r²SCAN gives oxygen-site nitrogen (next to 3 Mg and 1 Zn) in MgO3Zn2 (P3m1) (8.33% N) a total spin magnetic moment of the cell of 1 μ_B.
PBE+D3(BJ) gives a 2D sheet of beta-Br8Nb3 (2 layers) an electron affinity (EA) of 4.26 eV.
r2SCAN+rVV10 gives bismuth-site lead (next to 1 Se and 5 Te) in Bi3SbSeTe5 (P1) (1 in 9) (remark: doubtful: it includes the strain energy of another functional's geometry) a substitutional energy of 0.08 eV.
Experiment gives MgSe (zinc blende, F-43m) a band gap of 4.05 eV (300 K). PBEsol predicts that rock-salt MgSe has a theoretical energy band gap of 1.72 eV.
PBE gives Ge3SiSn2 (P3m1) a lattice constant a of 4.250 Å and a c-axis length of 10.43 Å.
PBEsol gives carbon-site phosphorus in α-CTa2 (P-3m1) (1 in 9) a substitutional energy of 1.78 eV.
LDA predicts that hafnium-site bismuth in HfS6Zr2 (P-3m1) (1 in 4) (remark: doubtful: it includes the strain energy of another functional's geometry) has a substitutional energy of 5.01 eV.
PBEsol predicts that Ag8KRbSe3Te3 (Pmm2) has a density ρ of 6.724 g/cm^3, an average nearest-neighbor distance ⟨d_NN⟩ of 2.790 Å, a lattice constant a of 4.315 Å, a cell parameter along the b axis of 10.52 Å, a c-axis length of 8.742 Å and an average distance from K to its 4 nearest neighbors of 3.490 Å.
In the lab, Fe (phase not stated) shows a mean surface energy of 2.1 J/m² (generally measured just below melting point). PBEsol gives the (001) surface of Fe (Fm-3m) (18.7 Å film) (remark: doubtful) a surface energy per unit area of 3.79 J m⁻².
PW91 gives the (001) surface of β-BMo (9.2 Å film) (remark: doubtful: it includes the strain energy of another functional's geometry) a surface energy per unit area of 3.49 J m⁻².
PBEsol predicts that the (100) surface of Pb3STe2 (I4/mmm) (4.5 Å film) has an electron affinity (EA) of 3.67 eV.
r2SCAN+rVV10 predicts that the (10-10) surface of CoPd (R-3m) (5.4 Å film) (remark: doubtful: it includes the strain energy of another functional's geometry) has a surface energy per unit area of 2.02 J m⁻².
As measured, CuTe (Pmmn) has a = 3.154, b = 4.093, c = 6.962 Å (vulcanite, orthorhombic Pmmn, on the paper's own axes) and a density of 7.09 g/cm³ (orthorhombic, 298 K). PBE+D3(BJ) predicts that vulcanite (CuTe) (Pmmn) has a lattice constant a of 3.132 Å, a cell parameter along the b axis of 3.983 Å, a c-axis length of 6.842 Å, a density ρ of 7.438 g/cm^3, an average nearest-neighbor distance ⟨d_NN⟩ of 2.589 Å and a mean interlayer distance of 6.842 Å.
rev-vdW-DF2 predicts that a sheet of BP (P63/mmc) (1 layer) has an electron affinity (EA) of 4.33 eV.
PBEsol gives the (100) surface of monoclinic CoGe (17.1 Å film) a surface energy per unit area of 2.05 J m⁻².
PBEsol predicts that the (010) surface of BCoFe (Ima2) (5.0 Å film) has a WF of 3.97 eV.
PBE gives InN4ScY2 (R3m) a theoretical largest energy gap near the Fermi level of 0.858 eV and a theoretical HOMO-LUMO energy gap ΔE_HL of 0.858 eV.
PBE0@PBE gives the (110) surface of hafnon (HfO4Si) (11.7 Å film) a theoretical direct band gap of 7.042 eV.
MS2 gives a 2D sheet of GaIn3S4 (remark: doubtful) an electron affinity (EA) of 4.37 eV.
PBE predicts that a neutral N vacancy (next to 2 Nb and 4 Ti) in TiNb2CN2 (I4mm) (30-atom cell, from the pure elements) has a formation energy of 2.00 eV.
PBE predicts that AsGa2Sb (Pmc21) has a bulk modulus B_0 of 51 GPa.
PBE predicts that the (001) surface of Hf2N3Ti (Immm) (4.7 Å film) has an average nearest-neighbor distance ⟨d_NN⟩ of 2.165 Å, a distance between the top and bottom atomic planes of the slab of 3.015 Å and a minimum distance between any two atoms of 2.146 Å.
B3LYP gives Cl2Cs2I4Sn (I4/mmm) (remark: doubtful: it includes the strain energy of another functional's geometry) a ΔE_mix vs. Fm-3m Cs2SnI6 and Fm-3m Cs2SnCl6 of 14.48 meV/atom.
HSE06+D4 predicts that AlCu2InO4 (P-3m1) has a theoretical direct band gap of 3.171 eV.
PET-OMat-S (machine-learned potential) predicts that the (010) surface of NbMn (Cmmm) (13.4 Å film) has a surface energy per unit area of 1.79 J m⁻².
PBE+D3(BJ) gives a sheet of NbMoSe4 (Pmmn) (1 layer) a density of states within about 0.2 eV of the Fermi energy of 0.686 states/eV per atom.
Experimentally, undoped HfO2 (phase not stated) has a band gap of 5.68 eV. r²SCAN gives hafnium-site zirconium in o-HfO2 (Pca21) (25% Zr) a theoretical largest energy gap near the Fermi level of 4.561 eV and a theoretical HOMO-LUMO energy gap ΔE_HL of 4.561 eV.
PBEsol predicts that Hf2O8TiV (P-1) has a density ρ of 7.210 g/cm^3, an average nearest-neighbor distance ⟨d_NN⟩ of 1.950 Å, a lattice constant a of 4.713 Å, a cell parameter along the b axis of 5.564 Å, a c-axis length of 5.583 Å and an average distance from Ti to its 6 nearest neighbors of 1.970 Å.
When Mg3P2 (Pn-3m) is measured, a = 5.92 Å (diffraction). r²SCAN gives Mg3P2 (Pn-3m) a lattice constant a of 5.982 Å.
r2SCAN+rVV10 predicts that neutral antisite zirconium on the hafnium sublattice (site 2 of 2) in Hf3O8Zr (P-4m2) (48-atom cell, from the pure elements) has a formation energy of 0.11 eV.
r²SCAN predicts that Cd substituting for Al in CuAu-ordered AlGaAs2 (P-4m2) (1 in 8) has a substitutional energy of 1.66 eV.
PBEsol gives the (11-20) surface of Li2TaNbO6 (R-3) (7.7 Å film) an electron affinity (EA) of 4.18 eV.